r2SCAN+U+rVV10 gives cubic MnCs2Br6 [Fm-3m] an electron density-of-states effective mass of 4.82 mₑ, a smallest vertical gap to the next band up among states near the conduction band edge of 0.23 eV, a m*_e along the lightest axis of 1.72 mₑ, a heaviest principal electron mass of 1.72 mₑ, an energy separation to the next conduction band at the CBM of 0.46 eV and a hole DOS mass of 6.10 mₑ.
r2SCAN+rVV10 gives hexagonal BiBa3N [P63/mmc] a crystal density of 6.30 g/cm3, a formation energy ΔE_cp relative to the most competing phases of -160 meV/atom and an atomisation energy per atom of 3.89 eV/atom.
HSE predicts that Tl2PdCl4 [P4/mmm] has a computed smallest direct gap of 2.84 eV.
a switching path (energies and Berry phases in r2SCAN+rVV10) gives monoclinic MoO3·H2O [C2] a theoretical polarization switching field of 2.9 MV/cm.
r2SCAN+rVV10, from the optical spectrum gives rhombohedral Hg2AgSbF6 [R-3] a Drude plasma frequency of 4.38 eV.
r2SCAN with independent particles and HSE06's gap, where absorption reaches 1 per μm gives tetragonal ScSBr [P42/mmc] (remark: 0.82 eV above the gap) an E(α = 1 μm⁻¹) of 3.23 eV.
GGA-PBEsol predicts that tetragonal Pd3Si [I4/mcm] has a volume of 14.0 Å³/atom.
r²SCAN predicts that orthorhombic potassium metagallate [Ima2] has a volume of 15.4 Å³/atom. Experiment gives KGaO2 (Pbca) a volume of 15.07 Å³/atom (diffraction).
r²SCAN gives PdBe4Zn [P63mc] a crystal density of 5.93 g/cm3, a formation energy ΔE_cp relative to the most competing phases of 17 meV/atom, an atomisation energy per atom of 3.77 eV/atom and a total DOS at the Fermi energy of 0.14 per eV per atom.
r²SCAN predicts that Sn2OF2 [C2/m] has a crystal density of 5.11 g/cm3, a formation energy ΔE_cp relative to the most competing phases of 8 meV/atom and an atomisation energy per atom of 4.22 eV/atom. In the lab, it shows a density of 5.11 g/cm³ (single crystal, measured density).
r²SCAN predicts that orthorhombic Pb17Hg24Se11 [Amm2] has a ratio of the second-smallest to the smallest plasma frequency of 14.3.
r2SCAN, harmonic predicts that orthorhombic LuHoO3 [Pnma] (element: O) has a r2SCAN-calculated lowest optical vibrational frequency at Γ (minus sign for imaginary modes) of -62 cm-1, a r2SCAN frequency of the highest-lying Γ phonon before the LO-TO correction of 664 cm-1, a lowest r2SCAN vibrational frequency among modes that double the unit cell (negative for an imaginary mode) of -58 cm-1, a largest imaginary phonon frequency (r2SCAN, given as negative, 0 if none) of -62 cm-1 and a highest r2SCAN phonon frequency of 664 cm-1.
r²SCAN predicts that orthorhombic SnNa2OTe [Immm] has a crystal density of 4.07 g/cm3, a formation energy ΔE_cp relative to the most competing phases of 198 meV/atom and an atomisation energy per atom of 3.16 eV/atom.
r²SCAN predicts that hexagonal Al5W [P6322] has an electron-phonon resistivity at 300 K of 10.8 μΩ cm.
r²SCAN gives rhombohedral TaTiCN [R3m] a magnetic moment of 0.00 μB per atom.
r2SCAN+rVV10 predicts that monoclinic K3F7 [C2/m] has a wavenumber of the softest optical phonon of 66 cm-1, a maximum phonon frequency ω_max at Γ (with NAC) of 616 cm-1 and a total bandwidth of hyperbolic dispersion of 358 cm-1.
r2SCAN+rVV10 gives trigonal Sn5Sb4Te3 [P-3m1] a spectral width of the hyperbolic region of 0.00 eV, a chroma C* of 2, a color coordinate L* of 92, a CIE a* of -1, a b* (yellowness/blueness) of 1 and a smallest principal value of ħω_p of 4.46 eV.
HSE06+D3 gives hexagonal antimony arsenide [P63mc] a formation energy per atom of 0.20 eV/atom.
r²SCAN predicts that chalcopyrite magnesium silicon diphosphide has a magnetic moment of 0.00 μB per atom.
r²SCAN gives orthorhombic Ag3PSe4 [Pmn21] an electron band mass of 0.20 mₑ.
r2SCAN+rVV10 gives monoclinic CrInS2 [Cm] a crystal density of 4.62 g/cm3 and an atomisation energy per atom of 3.94 eV/atom.
r2SCAN with spin-orbit coupling predicts that BiIrTe [P213] has a r2SCAN spin splitting at the valence band maximum of 230 meV, a conduction-band-edge spin splitting calculated with r²SCAN of 24 meV and a valence-band-edge valley splitting calculated with r²SCAN of 230 meV.
r2SCAN+rVV10 predicts that hexagonal BaHSeI [P63mc] (remark: without LO-TO splitting) has a highest phonon wavenumber at q = 0 (without LO–TO splitting) of 2419 cm-1.
r2SCAN+rVV10 gives 2H-SnS2 [P-3m1] a volume of 23.1 Å³/atom.